We ran Boltzmann equation in r2SCAN on high-temperature BaGeO3 and found that its Wigner coherence term as a fraction of the total lattice thermal conductivity at room temperature (r2SCAN, Boltzmann transport) is 17.86 %, its ratio of κL in the most conductive direction to that in the least conductive at room temperature (Boltzmann transport, r²SCAN) is 1.82, its lowest directional κL at room temperature (r2SCAN, phonon BTE) is 1.07 W/m·K, its mean phonon Γ/ω (r2SCAN, 300 K) is 4.3 % and its κl,avg (300 K, phonon BTE, r2SCAN) is 1.48 W/m·K.
When Sc3MgRh4 (Im-3m, No. 229) (spin-orbit: if heavy) is calculated with r²SCAN, the electrical resistivity due to phonon scattering at room temperature in the direction of highest conductivity (r²SCAN plus any spin-orbit coupling correction) is 4.99 μΩ-cm, the r2SCAN electrical resistivity anisotropy ratio (max/min, including any SOC correction) is 1.00, the ρph(77 K) from Ziman's formula (r2SCAN, with any SOC correction) is 0.71 μΩ-cm, the (1/ρ)(dρ/dT) of the phonon-limited resistivity at room temperature in r2SCAN with any SOC correction is 0.371 % per K, the τ_Drude (300 K, r2SCAN, SOC-corrected where applicable) is 38.2 fs and the ħω_p (r2SCAN, incl. any SOC correction) is 5.07 eV.
We ran Boltzmann equation in r2SCAN+rVV10 on Mg2ZnSeS2 (Cmc21) and found that its Wigner coherence term as a fraction of the total lattice thermal conductivity at room temperature (r2SCAN, Boltzmann transport) is 1.36 %, its ratio of κL in the most conductive direction to that in the least conductive at room temperature (Boltzmann transport, r²SCAN) is 1.23, its lowest directional κL at room temperature (r2SCAN, phonon BTE) is 10.22 W/m·K, its mean fractional phonon linewidth at room temperature from r²SCAN Boltzmann transport calculations is 1.01 % and its direction-averaged lattice thermal conductivity κL at room temperature from dispersion-corrected r2SCAN is 11.1 W/m·K.
We ran r²SCAN on chalcopyrite AgAlSe2 (I-42d, No. 122) and found that its lattice contribution to the thermal conductivity at room temperature, maximized over direction (Boltzmann equation, r2SCAN functional) is 0.92 W/m·K and its r2SCAN isotope effect P = (κ_pure − κ_nat)/κ_nat on the lattice thermal conductivity at room temperature is 0.5 %.
When RbHf2Se6 (Immm, No. 71) is calculated with r2SCAN+rVV10, the mean atomic volume is 25.2 A^3/atom.
We ran r²SCAN on LaBi (Fm-3m) and found that its ρ_calc is 7.82 g/cm³, its energy above the lowest-energy combination of other phases is -269 meV per atom, its cohesion energy is 4.42 eV/atom and its total DOS at the Fermi energy is 0.07 per eV per atom.
We ran r²SCAN on CaAl2SiN4 (I-42m, No. 121) and found that its lattice contribution to the thermal conductivity at room temperature, maximized over direction (Boltzmann equation, r2SCAN functional) is 43.43 W/m·K.
When Bi2SeS2 (Pnma, No. 62) is calculated with an independent-particle absorption spectrum (r2SCAN, shifted to HSE06's gap), the computed energy of the absorption threshold above the fundamental gap is 0.20 eV, the optical birefringence at 589 nm is 0.802 and the RI at 589 nm is 4.07.
When Sr3Ga3Al (Imm2, No. 44) (spin-orbit: if heavy) is calculated with r2SCAN with the coupling to phonons, the r2SCAN electronic specific heat coefficient γ, including any spin-orbit correction is 16.12 mJ/(mol K²).
We ran HSE on BiSb3O9 (P21/m, No. 11) and found that its computed Eg is 3.76 eV.
When Zn3BeTe4 (I-42m) (carriers: both) is calculated with full matrix elements in PBEsol, on HSE06's bands, the mobility of electrons from a full-matrix-element calculation is 540 cm²/Vs and the hole mobility calculated with full matrix elements is 160 cm²/Vs.
We ran r²SCAN on Ti6Al2C (Fm-3m, No. 225) and found that its formation energy from the elements is -0.45 eV/atom.
We ran r²SCAN on Ag2SO4 (Fd-3m, No. 227) and found that its shear modulus G is 10 GPa and its modulus of elasticity is 28 GPa.
We ran the Boltzmann equation for a metal (on r2SCAN's electron-phonon coupling, with PBEsol's spin-orbit correction) on PdTeSe (P-3m1, No. 164) (spin-orbit: if heavy) and found that its ρph(300 K) from r2SCAN with any SOC correction is 30.84 μΩ-cm, its phonon-limited electrical resistivity at room temperature in the lowest-resistivity direction is 29.28 μΩ-cm, its ratio of the largest to the smallest principal resistivity is 1.18, its conduction-electron mean free path at room temperature calculated with r2SCAN plus any correction for spin-orbit interaction is 5.7 nm, its τ_Drude (300 K, r2SCAN, SOC-corrected where applicable) is 8.2 fs and its 300 K resistivity of 8-nm-wide square nanowires from r2SCAN, corrected for spin-orbit interaction where applicable is 47.5 μΩ-cm.
In the lab, W18O49 (P2/m) shows a volume of 13.16 Å³/atom (diffraction). When Magnéli phase W18O49 is calculated with r²SCAN, the mean atomic volume is 13.2 A^3/atom.
We ran r²SCAN on Hf5In (Cmmm, No. 65) and found that its shear modulus G is 47 GPa and its modulus of elasticity is 123 GPa.
When Sc4C3 (I-43d, No. 220) is calculated with Boltzmann equation in r2SCAN+rVV10, the ratio of κL in the most conductive direction to that in the least conductive at room temperature (Boltzmann transport, r²SCAN) is 1.00, the mean fractional phonon linewidth at room temperature from r²SCAN Boltzmann transport calculations is 0.97 % and the κl,avg (300 K, phonon BTE, r2SCAN) is 11.32 W/m·K.
We ran r2SCAN+U on AlCrCl6 (C2) and found that its mean atomic volume is 23.6 A^3/atom.
When K2Mg(CO3)2 (R-3m, No. 166) is calculated with optB86b-vdW, the net magnetization is 0.00 μB per atom.
When FeF2 (amorphous) is measured, the saturation moment per atom is 1.3 μB (film, approximate; saturated at high field, below 21 K, magnetization). We ran HSE on rutile-type FeF2 and found that its net magnetization is 0.00 μB per atom.
We ran r²SCAN on Sr3Ta4O12 (Im-3, No. 204) and found that its ρ_calc is 7.68 g/cm³, its energy above the lowest-energy combination of other phases is 25 meV per atom, its cohesion energy is 6.95 eV/atom and its total DOS at the Fermi energy is 0.18 per eV per atom.
When CdAlSbSe (R3m) is calculated with HSE, the computed Eg^dir is 1.23 eV, the computed SOC-corrected band gap is 1.02 eV, the ρ_calc is 4.86 g/cm³ and the energy above the lowest-energy combination of other phases is -28 meV per atom.
When Ca3Pd7Si4 (C2/m) is calculated with r²SCAN, the net magnetization is 0.00 μB per atom.
When Ba3Lu2MoO9 (P-3m1) is calculated with r²SCAN, the clamped-ion permittivity ε∞ computed with the r2SCAN functional is 4.73.
When Sr2Co(SO3)3 (P-1) (temperature: 300) is calculated with Boltzmann equation in PET-OMat, on a structure that the potential relaxed and DFT didn't, the MLIP-BTE average phonon linewidth normalized by frequency at room temperature is 4.95 %, the relative weight of the Wigner coherence term in κ_lat at room temperature (BTE with an ML interatomic potential) is 37.20 %, the 4ph share of the total scattering rate of heat-carrying phonons at room temperature (phonon BTE with an ML potential) is 13.6 % and the cutoff MFP giving half of the total lattice thermal conductivity at room temperature by the BTE with a machine-learned force field is 7.1 nm.
We ran r²SCAN on ZrTe (P-6m2) and found that its spectral bandwidth of optical hyperbolicity is 0.00 eV, its CIELAB chroma is 3, its L* value is 72, its a* value is -1, its CIE 1976 colour parameter b* is 2 and its solar absorptance αs (flat surface) is 54 %.
We ran the Boltzmann equation for a metal (on r2SCAN's electron-phonon coupling, with PBEsol's spin-orbit correction) on HfW7 (Im-3m) and found that its conduction-electron mean free path at room temperature calculated with r2SCAN plus any correction for spin-orbit interaction is 23.0 nm, its resistivity due to electron-phonon scattering at room temperature is 6.11 μΩ-cm, its 300 K resistivity of 8-nm-wide square nanowires from r2SCAN, corrected for spin-orbit interaction where applicable is 25.8 μΩ-cm, its τ_Drude (300 K, r2SCAN, SOC-corrected where applicable) is 24.3 fs, its r2SCAN electrical resistivity anisotropy ratio (max/min, including any SOC correction) is 1.00 and its electrical resistivity due to phonon scattering at room temperature in the direction of highest conductivity (r²SCAN plus any spin-orbit coupling correction) is 6.11 μΩ-cm.
We ran r²SCAN on the (0001) surface of Ti6ON (P-31c) and found that its γ_surf is 2.35 J/m2.
We ran r²SCAN on W6Fe6C (Fd-3m) and found that its net magnetization is 1.08 μB per atom.
We ran r²SCAN on the (010) surface of SrAuGa (Imm2, No. 44) and found that its WF is 2.33 eV.
Measurements on CsLuCdTe3 (Cmcm) find a volume of 36.40 Å³/atom (293 K, diffraction). When CsLuCdTe3 (Cmcm) is calculated with HSE, the mean atomic volume is 37.9 A^3/atom.
We ran r²SCAN on Sr2TmNbO6 (Imm2, No. 44) and found that its mean atomic volume is 14.2 A^3/atom.